Calculated properties

| Compound | Space group | Case | Theory | Remark | Result | experiment |
|---|---|---|---|---|---|---|
| lithium peroxide | C2/m | - | DFT (PBEsol) | - | softest optical mode frequency at q = 0 (negative if unstable) 215.9 cm⁻¹; Tr(κ_L)/3 at 300 K 11.84 W/m-K; orientation-averaged phonon thermal conductivity at 300 K for isotopically pure material 11.93 W/m-K | - |
| HgB2C8N8 | P-3m1 | -1.5% biaxial strain in the (0001) plane | HSE06+D3 | - | softest optical mode frequency at q = 0 (negative if unstable) 21.56 cm⁻¹ | - |
| monoclinic AlNbO4 | C2/m | +1% biaxial strain in the (001) plane | r2SCAN meta-GGA | - | softest optical mode frequency at q = 0 (negative if unstable) 118.4 cm⁻¹; direction-averaged optical dielectric constant 3.909; mean long-wavelength refractive index 1.977 | - |
| AlCuMg | Imma | at 20 gigapascals | r2SCAN meta-GGA | - | softest optical mode frequency at q = 0 (negative if unstable) 129.8 cm⁻¹ | - |
| PbSn₃Cs₄Sb₄ | P3m1 | ε_biax = -0.8% in the (101̄0) plane | r2SCAN meta-GGA | - | softest optical mode frequency at q = 0 (negative if unstable) 32.15 cm⁻¹ | - |
| A15 vanadium-gallium | Pm3̄n | - | PET-MAD-S 1.6 (machine-learned potential) | - | softest optical mode frequency at q = 0 (negative if unstable) 100.9 cm⁻¹ | - |
| SnIn₂MgAs₄ | I4̄2m | at 2 gigapascals | r2SCAN meta-GGA | - | softest optical mode frequency at q = 0 (negative if unstable) 56.38 cm⁻¹ | - |
| zinc tantalate | P4₂/mnm | -1.5% [001] uniaxial strain | r2SCAN meta-GGA | - | softest optical mode frequency at q = 0 (negative if unstable) 28.35 cm⁻¹; direction-averaged optical dielectric constant 5.076; mean long-wavelength refractive index 2.253; optical anisotropy Δn (n_e − n_o) 0.071 | - |
| C2H6Zn | P21/c | at 1 GPa | HSE06+D3 | - | softest optical mode frequency at q = 0 (negative if unstable) 59.04 cm⁻¹ | - |
| TaMoC2 | R3m | - | SevenNet-0 (machine-learned potential) | - | softest optical mode frequency at q = 0 (negative if unstable) 100.5 cm⁻¹ | - |
| NiPdGe | P4/nmm | +1% [110] uniaxial strain | r2SCAN meta-GGA | - | softest optical mode frequency at q = 0 (negative if unstable) 96.21 cm⁻¹ | - |
| GaZn₂CuTe₄ | I4̄2m | - | r2SCAN meta-GGA | - | softest optical mode frequency at q = 0 (negative if unstable) 58.41 cm⁻¹; Tr(κ_L)/3 at 300 K 12.37 W/m-K; lattice contribution to the thermal conductivity normal to the c axis at 300 K 12.31 W/m-K; c-axis κ_lat at 300 K 12.49 W/m-K; orientation-averaged phonon thermal conductivity at 300 K for isotopically pure material 12.71 W/m-K | - |
| ordered In₀.₅Ga₀.₅S | R3m | -0.5% [0001] uniaxial strain | rVV10 | - | softest optical mode frequency at q = 0 (negative if unstable) 23.59 cm⁻¹ | - |
| MgYCu2 | P4/mmm | - | PET-OMat-S (machine-learned potential) | - | softest optical mode frequency at q = 0 (negative if unstable) 101.6 cm⁻¹ | - |
| Co₂TaTiSi₂ | Amm2 | ε_biax = -1.2% in the (010) plane | PET-OMat-S (machine-learned potential) | - | softest optical mode frequency at q = 0 (negative if unstable) 88.90 cm⁻¹ | - |
| silicon | Ia3̄ | at 4.5 gigapascals | DFT (PBEsol) | metallic, and in good metals electrons carry most of the heat; the lattice part leaves out scattering by electrons, so may be too high | softest optical mode frequency at q = 0 (negative if unstable) 138.8 cm⁻¹; Tr(κ_L)/3 at 300 K 8.719 W/m-K; orientation-averaged phonon thermal conductivity at 300 K for isotopically pure material 8.789 W/m-K | Si (Ia-3) at ambient pressure: thermal conductivity = 20 W/(m K) (polycrystal, 300 K, measured total) |
| TaMo5 | Cmmm | - | PET-OMat-S (machine-learned potential) | - | softest optical mode frequency at q = 0 (negative if unstable) 152.6 cm⁻¹ | - |
| AuNb₇ | P4/mmm | - | HSE06 hybrid DFT | - | softest optical mode frequency at q = 0 (negative if unstable) 100.0 cm⁻¹ | - |
| As2GeO5 | Cmc21 | - | r2SCAN meta-GGA | - | softest optical mode frequency at q = 0 (negative if unstable) 47.75 cm⁻¹; direction-averaged optical dielectric constant 3.521; mean long-wavelength refractive index 1.876 | - |
| ordered Cd₀.₅Zn₀.₅SnSb₂ | I4̄ | - | SevenNet-l3i5 (machine-learned potential) | - | softest optical mode frequency at q = 0 (negative if unstable) 26.55 cm⁻¹ | - |
| ordered GeS₀.₂Se₀.₆Te₀.₂ | R3m | - | r2SCAN meta-GGA | - | softest optical mode frequency at q = 0 (negative if unstable) 34.94 cm⁻¹ | - |
| kawazulite (Bi₂Te₂Se) | - | +1.5% [11̄00] uniaxial strain | r2SCAN+D3(BJ) | - | softest optical mode frequency at q = 0 (negative if unstable) 36.54 cm⁻¹ | - |
| Ca2IrGaN | P4/mmm | - | vdW-DF-cx | - | softest optical mode frequency at q = 0 (negative if unstable) -42.37 cm⁻¹ | - |
| Ta2P3 | P-6m2 | on the lattice of Mo2P3 | DFT (PBEsol) | - | softest optical mode frequency at q = 0 (negative if unstable) 113.7 cm⁻¹ | - |
| Ca6Se3S2 | C2/m | - | r2SCAN meta-GGA | - | softest optical mode frequency at q = 0 (negative if unstable) 110.3 cm⁻¹ | - |
| HfSiO4 | I41/amd | -1.5% biaxial strain in the (001) plane | r2SCAN meta-GGA | - | softest optical mode frequency at q = 0 (negative if unstable) 125.6 cm⁻¹; Tr(κ_L)/3 at 300 K 21.59 W/m-K; lattice contribution to the thermal conductivity normal to the c axis at 300 K 21.56 W/m-K; c-axis κ_lat at 300 K 21.66 W/m-K; orientation-averaged phonon thermal conductivity at 300 K for isotopically pure material 21.74 W/m-K | unstrained HfSiO4 (I41/amd): thermal conductivity = 11 W/(m K) (polycrystal, 295 K), thermal conductivity = 13.3 W/(m K) (polycrystal, 97.6% dense, 303 K, laser flash and hot disk) |
| Zn2SiO4 | Pbam | - | rigid-ion Morse (force field) | - | softest optical mode frequency at q = 0 (negative if unstable) 98.88 cm⁻¹ | - |
| cadmium metaborate | Cccm | +0.8% [100] uniaxial strain | DFT (PBEsol) | - | softest optical mode frequency at q = 0 (negative if unstable) 43.12 cm⁻¹; direction-averaged optical dielectric constant 3.537; mean long-wavelength refractive index 1.881 | - |
| NaScTe₂ | P3̄m1 | - | PET-OMat-S (machine-learned potential) | - | softest optical mode frequency at q = 0 (negative if unstable) 87.96 cm⁻¹; Tr(κ_L)/3 at 300 K 2.216 W/m-K; lattice contribution to the thermal conductivity normal to the c axis at 300 K 2.752 W/m-K; c-axis κ_lat at 300 K 1.144 W/m-K; orientation-averaged phonon thermal conductivity at 300 K for isotopically pure material 2.244 W/m-K | - |
| SnLi₂I₆ | R3̄ | - | DFT-LDA | - | softest optical mode frequency at q = 0 (negative if unstable) 55.23 cm⁻¹ | - |
| layered MoLiO₂ | R3̄m | at 4 gigapascals | HSE06 hybrid DFT | - | softest optical mode frequency at q = 0 (negative if unstable) 277.8 cm⁻¹ | - |
| NiNb₄ | C2/m | lattice fixed to that of Nb₄Pd | DFT (PBEsol) | - | softest optical mode frequency at q = 0 (negative if unstable) 93.89 cm⁻¹ | - |